Simulation summary

When rock-salt VO in Fm-3m is calculated with PBEsol, the electronic DOS in a window of about ±0.4 eV centered on the Fermi energy is 0.649 states/eV per atom and the maximum local spin moment is 1.803 Bohr magnetons.
When AlTa₃ in R3̄m is calculated with PBEsol, the atomic volume is 17.2 Å³/atom.
We ran PBEsol on InAl₅N₅P in P3m1 and found that its mass density is 3.868 g/cc, its ⟨dNN⟩ is 1.932 angstrom, its cell length a is 3.275 angstrom, its c lattice constant is 16.22 angstrom and its mean distance between the phosphorus site and the 3 closest atoms is 2.228 angstrom.
We ran PBE on In₂GaAlO₆ in R3 (+1.5% axial strain in the [0001] direction) and found that its atomic volume is 11.3 Å³/atom.
When Zr₂Nb₃C₂N₃ in Cm (+4.5% axial strain in the [100] direction) is calculated with r²SCAN, the density of states at the Fermi level is 0.365 states/eV per atom.
When CuIn₄ in I4/mmm (+3% axial strain in the [100] direction) is calculated with RPBE, the electronic DOS in a window of about ±0.2 eV centered on the Fermi energy is 0.389 states/eV per atom.
When NaGe₅ in P4̄2₁m (+2% axial strain in the [110] direction) is calculated with PBEsol (remark: doubtful), the total energy per atom referenced to zero strain is 3.206 meV/atom.
We ran rigid-ion Morse (force field) on zirconium titanate (ZrTiO₄) in Cmmm ((100) plane strained biaxially by -0.8%) and found that its minimum optical phonon frequency ω_min at the Γ point (imaginary modes negative) is 173.4 cm^-1.
When cesium sodium indium chloride (Cs₂NaInCl₆) in Fm3̄m is calculated with PBEsol, the atomic volume is 28.9 Å³/atom.
When GaAl₂As₂Sb in P3m1 is calculated with LDA, the enthalpy of formation is -0.31 eV/atom.
We ran PBEsol on sillimanite (Al₂SiO₅) in Pnma ((100) plane strained biaxially by +1.6%) and found that its atomic volume is 10.6 Å³/atom. When unstrained Al2SiO5 (Pnma) is measured, the volume is 10.35 Å³/atom (diffraction).
We ran PET-OMat-S (machine-learned potential) on thiospinel NiFe₂S₄ and found that its atomic volume is 14.9 Å³/atom.
When GaAlO₃ in Cm is calculated with HSE06@PBE, the calculated Eg^dir is 5.130 eV. When GaAlO3 (alloy, R-3c) is measured, the band gap is 6.45 eV (film, XPS energy-loss onset).
When In₂AlP₂As in Imm2 (same cell size and shape as In₂GaP₂As) is calculated with mBJ, the calculated band gap Eg is 1.97 eV.
When hexagonal perovskite cesium magnesium trichloride (+1.5% axial strain in the [0001] direction) is calculated with PBE, the atomic volume is 30.4 Å³/atom.
We ran PET-OMat-S (machine-learned potential) on GeSi5 in P3m1 (+0.75% biaxial strain in the (0001) plane) and found that its total energy per atom referenced to zero strain is 1.450 meV/atom and its mean in-plane stress σ∥ (positive = tensile) is 1.471 GPa.
When Ag₂Au₂TeSe in Amm2 is calculated with PBE, the atomic volume is 26.3 Å³/atom.
We ran r²SCAN on Ta₂As₃P in Cm and found that its calculated band gap Eg is 0.00 eV.
We ran PW91 on sodium telluride (Na₂Te) in Fm3̄m (+1.6% axial strain in the [111] direction) and found that its minimum optical phonon frequency ω_min at the Γ point (imaginary modes negative) is 124.8 cm^-1 and its ε∞ (isotropic average) is 4.277.
We ran LDA on CeRuPO in P4/nmm (at 5 GPa) and found that its maximum local spin moment is 0.344 Bohr magnetons.
We ran PBEsol on Co₃Ni₃Sn₄S₄ in Cm and found that its electronic DOS in a window of about ±0.4 eV centered on the Fermi energy is 0.631 states/eV per atom.
When MgCoTe2 in P-4m2 is calculated with HSE06 (remark: not the ground state; doubtful), the maximum local spin moment is 2.440 Bohr magnetons.
When LaGaO3 in Imma (+1.5% uniaxial strain along [001]) is calculated with HSE06, the calculated Eg^dir is 4.900 eV. Experimentally, unstrained LaGaO3 (Pnma) has a band gap of 4.4 eV.
When PtSeTe in P3m1 (at 1 GPa) is calculated with rVV10, the atomic volume is 23.7 Å³/atom.
We ran GW (G0W0 from PBEsol) on B₅AlN₆ in R3 (+2% axial strain in the [0001] direction) and found that its calculated Eg^dir is 7.130 eV.
We ran LDA on zirconium diselenide (ZrSe₂) in P4₂/nmc and found that its calculated Eg^dir is 0.413 eV. When ZrSe2 (P-3m1) is measured, the smallest direct gap is 1.61 eV.
We ran HSE06@PBE on InGa2AlO6 in Cm and found that its calculated band gap Eg is 3.70 eV.
We ran PBEsol on LaNbSe4 in P-4m2 (at 4.5 GPa) and found that its electronic DOS in a window of about ±0.2 eV centered on the Fermi energy is 0.353 states/eV per atom.
When HgZnSSe in P3m1 ((0001) plane strained biaxially by -0.8%) is calculated with PET-MAD-S 1.6 (machine-learned potential), the atomic volume is 24.1 Å³/atom.
We ran LDA on Cs₄HfGeCl₁₂ in R3̄m (remark: doubtful: it includes the strain energy of another functional's geometry) and found that its enthalpy of formation is -1.95 eV/atom.
When Li₁₆TaNbP₈O in R3 ((0001) plane strained biaxially by +1%) is calculated with HSE06@PBE, the calculated Eg^dir is 2.594 eV.
We ran PBEsol on SnWO₅ in Pm ((001) plane strained biaxially by +1.6%) and found that its mean in-plane stress σ∥ (positive = tensile) is 4.138 GPa.